| formula | space group | case | observed | method | remark | ionization energy [eV] |
|---|---|---|---|---|---|---|
| ordered In0.4Al0.6P | No. 44 | (100) slab, 8.0 Å film | - | DFT-r2SCAN | - | 5.8 |
| B3 aluminum antimonide | - | (110) slab, 13.1 Å film | ionisation energy 5.22 eV (single crystal, (110) face, 2e+17 carriers per cm³, 300 K, p-type, photoemission threshold) | vdW-DF-C09 | - | 4.8 |
| ilmenite-type lithium niobate | No. 148 | (0001) slab, 14.2 Å film | - | DFT-PBE | - | 6.9 |
| Ga2BAsSb2 | No. 44 | (100) slab, 4.0 Å film | - | DFT-r2SCAN | - | 5.0 |
| ordered Cd0.5Zn0.5Cl2 | No. 12 | 2D sheet, 1 layer | - | DFT (LDA) | - | 8.1 |
| Al4InGaSe6 | - | 2D sheet | - | PBE0@PBE | doubtful | 6.6 |
| WSSe | P3m1 | sheet, 2 layers | - | PBE+D3(BJ) | - | 4.5 |
| Ge4SSe3 | Pmc21 | sheet, 1 layer | - | HSE06@PBE | - | 4.8 |
| ordered Sb2S1.5Te1.5 | No. 8 | 2D sheet, 3 layers | - | r²SCAN+D4 | doubtful | 5.7 |
| ZnGeN2 (zinc germanium nitride) | No. 156 | (11-20) slab, 4.8 Å film | - | DFT-PBEsol | - | 5.6 |
| zinc-blende gallium phosphide | No. 216 | (110) slab, 15.4 Å film | ionisation energy 6.01 eV ((110) face) | DFT-HSE06 | - | 5.8 |
| BAs | P-6m2 | sheet, 1 layer | - | HSE06@PBE | - | 5.1 |